Simulation summary

According to DFT (LDA), quartz-type GeO<sub>2</sub> (+1.2% biaxial strain in the (0001) plane) has a volume of 13.2 Å³ per atom. In the lab, unstrained GeO2 (P3121) shows a volume of 13.54 Å³/atom (298 K, diffraction). According to Tersoff (force field), 19H-SiC (P3m1, #156) (+1.5% biaxial strain in the (11-20) plane) has a volume of 10.0 Å³ per atom. In the lab, unstrained SiC (P3m1) shows a volume of 10.34 Å³/atom (diffraction).